Simulation summary

When sulfuric anhydride (SO3) (space group P2_1/c, #14) is calculated with r2SCAN+D3(BJ) (remark: doubtful), the cell volume per atom is 13.0 Å^3/atom. Measurements on SO3 (P21/c) find a volume of 13.78 Å³/atom (diffraction).
We ran r²SCAN on InAl3N3P (space group Pm, #6) and found that its shortest bond length from P to its first coordination sphere is 2.256 Å and its longest P–X distance (X = first-shell neighbor) is 2.339 Å.
When Ca6Se3S2 (space group C2/m) is calculated with HSE, the computed band gap E_g is 0.84 eV.
We ran PET-MAD-S 1.6 (machine-learned potential) on SrCaY2Au4Zn4 (space group C2/m, #12) and found that its B_0 is 58 GPa.